Calculated properties

orthorhombic BaAgAuTe₂ (Cmme, #67)
functional: B1WC
computed Eg^dir: 1.542 eV

Ga4PAsSb2 (Pmm2), +1.5% uniaxial strain along [010]
functional: HSE06
computed Eg^dir: 0.619 eV
E_strain: 1.857 meV/atom
uniaxial stress σ (positive in tension): 1.566 GPa

tetragonal Ca₄Cl₃FAt₄ (I4̄2m, #121)
functional: HSE06+D3
computed Eg^dir: 3.964 eV

monoclinic InGaSSe (Cm, #8)
functional: PBE0-1/3
computed Eg^dir: 2.352 eV

stannite Cu₂HgSiTe₄, -0.8% uniaxial strain along [100]
functional: TASK
computed Eg^dir: 0.595 eV

trigonal Al₂BPAs₂ (P3m1, #156), +1% biaxial strain in the (0001) plane, other dimensions held
functional: HSE06
computed Eg^dir: 1.056 eV

trigonal InCuS₂ (P3m1, #156), on the lattice of YCuS2
functional: PBEsol
remark: doubtful: the gap is so narrow that the bands may be crossed or inverted
computed Eg^dir: 0.127 eV
experiment: unstrained InCuS2 (chalcopyrite, I-42d): band gap = 1.53 eV (single crystal, 300 K, spectroscopic ellipsometry)

cubic CaPdF₆ (Fm3̄m, #225), +3% biaxial strain in the (111) plane, other dimensions held
functional: vdW-DF-cx
computed Eg^dir: 1.748 eV

tetragonal ZnSc₂SnN₄ (I4̄, #82)
functional: r2SCAN0+SOC
computed Eg^dir: 4.861 eV

hexagonal Ga₂AlP₃ (P6₃mc, #186)
functional: B3PW91
computed Eg^dir: 2.883 eV

monoclinic ZnBiS₂I (C2/m, #12)
functional: PBEsol
computed Eg^dir: 1.857 eV

Ga2AlPAs2 (P3m1), +0.75% biaxial strain in the (0001) plane
functional: PBEsol
computed Eg^dir: 0.959 eV

trigonal ScAlPAs (P3m1, #156)
functional: M06-2X
computed Eg^dir: 4.566 eV

hexagonal BBr₃ (P6₃/m, #176), at 4 GPa
functional: PBEsol+D3
computed Eg^dir: 3.124 eV

rhombohedral TlInCl₃ (R3, #146)
functional: WC
computed Eg^dir: 2.175 eV

InAlWO6 (P-31c)
functional: LC-ωPBE
remark: doubtful: the run may have ended in a false, metastable or unconverged electronic or spin state
computed Eg^dir: 10.06 eV

tetragonal RbCl₂F (P4/mmm, #123), +0.5% uniaxial strain along [100]
functional: HSE06
computed Eg^dir: 4.217 eV
E_strain: 0.053 meV/atom
uniaxial stress σ (positive in tension): 0.120 GPa

monoclinic ScInAl₂N₄ (P2/m, #10)
functional: optB86b-vdW
computed Eg^dir: 1.929 eV

chalcostibite CuSbS₂, -0.8% biaxial strain in the (001) plane
functional: TASK
computed Eg^dir: 1.431 eV
experiment: unstrained CuSbS2 (Pnma): smallest direct gap = 1.45 eV (powder, diffuse reflectance)

monoclinic InVO₄ (C2/m, #12)
functional: HSE06
computed Eg^dir: 4.795 eV

trigonal HfZr₄S₃Se₇ (P3m1, #156), +2% uniaxial strain along [11-20]
functional: r2SCAN+D3(BJ)
computed Eg^dir: 1.063 eV

SnSe (P63mc)
functional: HSE12
computed Eg^dir: 0.407 eV
experiment: SnSe (Pnma): smallest direct gap = 1.3 eV

tetragonal LaAgMo₂O₈ (I4̄, #82)
functional: DD-RSH-CAM
computed Eg^dir: 5.521 eV

NaBeSb (P4/nmm), on the lattice of NaBeAs
functional: HSE06
computed Eg^dir: 1.300 eV